Formula	Space group	Case	Theory	Remark	Result	experimental value
A15 Mo3Si	Pm-3n	neutral H interstitial, 32-atom cell	DFT-PBE	-	density of states within about 0.4 eV of the Fermi level 0.489 states/eV per atom	-
Nb₂W₅	C2/m, No. 12	-	DFT-PBEsol	-	shortest distance between two atoms 2.741 Å	-
AlAs₃GaIn₂Sb	Pm, No. 6	Fe substituting for Al, 1/4 substitution	DFT-PBEsol	-	substitution energy 2.0 eV	-
Al₅CuMoW	P4/mmm, No. 123	neutral Mo on the Cu site, simulation box of 32 atoms	DFT-PBE	-	mean outward shift of the defect site's first shell of neighbours 0.025 Å; largest shift of a host atom 0.053 Å	-
AlGaTeSe	-	sheet	DFT-PBEsol	doubtful	ionization potential 5.2 eV	-
Al₂LaO₁₂Y₅	Cm, No. 8	-	DFT-PBEsol	-	volume 13 Å³ per atom	-
CuSn₄	Ccce, No. 68	(110) face, slab thickness = 11.4 Å	DFT-PBE	-	work function 4.1 eV	-
tetragonal AuCsI₃	I4/mmm, No. 139	-	DFT-PBE	-	density 5.263 g/cm³; mean distance to the nearest neighbour 3.004 Å; lattice constant a 8.462 Å; lattice constant c 12.52 Å	a = 8.285, c = 12.085 Å (tetragonal distorted perovskite, single crystal, 298 K, single-crystal X-ray diffraction)